Ni3Fe [R-3m] was studied in r2SCAN meta-GGA (remark: doubtful: it includes the strain energy of another functional's geometry), where its energy of formation equals 0.00 eV per atom. Experimentally, PbCO3 (Pnma) has a = 6.147, b = 5.183, c = 8.499 Å (diffraction, on the paper's own axes). Experimentally, unstrained PbCO3 (cerussite, Pnma) has a density of 6.55 g/cm³ (from specific gravity). Within DFT (PBE), cerussite (PbCO3) [Pnma] (+1% biaxial strain in the (001) plane) is found to have a lattice constant a of 6.345 Å, a lattice constant b of 5.289 Å, a lattice constant c of 8.476 Å, a density of 6.239 g/cm³, a mean distance to the nearest neighbour of 1.560 Å and a shortest distance from Pb to its first shell of neighbours of 2.590 Å. Within DFT (PBEsol), Sc5GaN6 [C2/m] (on the lattice of Sc5InN6) (remark: doubtful: the gap is so narrow that the bands may be inverted) is found to have a hole mass (harmonic mean over directions) of 0.358 m_e. Within PET-OMAD-S (machine-learned potential), AlGaP₂ [R3m] (+1.5% uniaxial strain along [1-100]) is found to have an energy relative to the unstrained cell of 1.645 meV/atom and a uniaxial stress, positive in tension of 1.756 GPa.